First-principles data

FrGaO2 [I-42d], -3.6% biaxial strain in the (001) plane by PBEsol (remark: without LO-TO splitting) => top zone-centre optical mode 809 cm-1
MgCd3Te4 [Pmm2] by r2SCAN (remark: without LO-TO splitting) => top zone-centre optical mode 252 cm-1
magnesium nitride [P63/mmc], -1.5% equibiaxial strain in (0001) by r2SCAN (remark: without LO-TO splitting) => top zone-centre optical mode 684 cm-1
Hf2Zr2CN3 [Pmmm] by PBEsol (remark: without LO-TO splitting) => top zone-centre optical mode 602 cm-1
SiTeS4 [P2/m] by rev-vdW-DF2 (remark: without LO-TO splitting) => top zone-centre optical mode 421 cm-1
PbGe3 [Cmcm] by PBEsol (remark: without LO-TO splitting) => top zone-centre optical mode 256 cm-1
LiHfRhPb [F-43m] by LDA (remark: without LO-TO splitting) => top zone-centre optical mode 376 cm-1
SrPb2Bi [P4/mmm] by vdW-DF-C09 (remark: doubtful: the differences between the cells may be largely numerical noise or rounding; without LO-TO splitting) => top zone-centre optical mode 128 cm-1
ordered Sn0.25Ge1.75Pb [P3m1] by PBEsol (remark: without LO-TO splitting) => top zone-centre optical mode 241 cm-1
GaAl2As2P [Cm] by PBEsol (remark: without LO-TO splitting) => top zone-centre optical mode 415 cm-1
In3GaTe2Se2 [R3m] by PET-MAD-S 1.6+D3(BJ) (machine-learned potential) (remark: without LO-TO splitting) => top zone-centre optical mode 248 cm-1
Pt3Mg2Cu [P-3m1] by PBEsol (remark: without LO-TO splitting) => top zone-centre optical mode 323 cm-1
CoPd3Ni4 [P4/mmm] by EAM (force field) (remark: without LO-TO splitting) => top zone-centre optical mode 280 cm-1
Hf3Se2 [I4/mmm], uniaxial [110] strain of +1.5%, laterally clamped by HSE06+D3(BJ) (remark: without LO-TO splitting) => top zone-centre optical mode 218 cm-1
Hf2In2N [R-3m] by MACE-MPA-0 (machine-learned potential) (remark: without LO-TO splitting) => top zone-centre optical mode 376 cm-1
BaCu2Al [R-3m], +0.75% strain applied along the [0001] axis by LDA (remark: without LO-TO splitting) => top zone-centre optical mode 338 cm-1
zinc metagermanate [R-3], lattice parameters set to ZnHfO3 values by r2SCAN (remark: without LO-TO splitting) => top zone-centre optical mode 604 cm-1
ordered CaSe0.8Te0.2 [I4/m], -1% equibiaxial strain in (001) by r²SCAN+D3(BJ)-ATM (remark: without LO-TO splitting) => top zone-centre optical mode 236 cm-1
Ba2PbF6 [Immm], +1.6% equibiaxial strain in (010) by r2SCAN (remark: without LO-TO splitting) => top zone-centre optical mode 307 cm-1
HgSnZn2Te4 [C2/m] by r2SCAN (remark: without LO-TO splitting) => top zone-centre optical mode 143 cm-1
CsScCdI6 [P312] by HSE06 (remark: without LO-TO splitting) => top zone-centre optical mode 220 cm-1
Ba2Sr2AsSbI2 [P2/m], lattice parameters set to Ba2Sr2AsSbBr2 values by HSE06 (remark: without LO-TO splitting) => top zone-centre optical mode 153 cm-1
dizirconium carbide [P-3m1] by PET-MAD-S 1.6 (machine-learned potential) (remark: without LO-TO splitting) => top zone-centre optical mode 503 cm-1
H2Pb2SOI2 [Cm] by vdW-DF2 (remark: without LO-TO splitting) => top zone-centre optical mode 3434 cm-1
TiTa2W3 [P2/m] by PBEsol (remark: without LO-TO splitting) => top zone-centre optical mode 250 cm-1
Ba4Li3AgP4 [Imm2] by PBEsol (remark: without LO-TO splitting) => top zone-centre optical mode 377 cm-1
boron nitride [P-6m2] by rVV10 (remark: without LO-TO splitting) => top zone-centre optical mode 1329 cm-1; vs experiment: BN (hexagonal, AA' stacking, P63/mmc): highest zone-centre phonon 1367 cm⁻¹ (infrared spectroscopy)
Re4S4Te3Se [R3m], +0.5% equibiaxial strain in (0001) by PET-OMat-S (machine-learned potential) (remark: without LO-TO splitting) => top zone-centre optical mode 437 cm-1
Pd2Ga3 [P-3m1], lattice parameters set to Pd2Al3 values by PBEsol (remark: without LO-TO splitting) => top zone-centre optical mode 230 cm-1
Ca3Cd2 [Immm] by PET-OMAD-S (machine-learned potential) (remark: without LO-TO splitting) => top zone-centre optical mode 183 cm-1
BaPtTe [P63/mmc] by r2SCAN (remark: without LO-TO splitting) => top zone-centre optical mode 128 cm-1
zinc gallate [Cmcm] by PBEsol (remark: without LO-TO splitting) => top zone-centre optical mode 650 cm-1; vs experiment: ZnGa2O4 (Fd-3m): highest zone-centre phonon 706 cm⁻¹ (powder, Raman)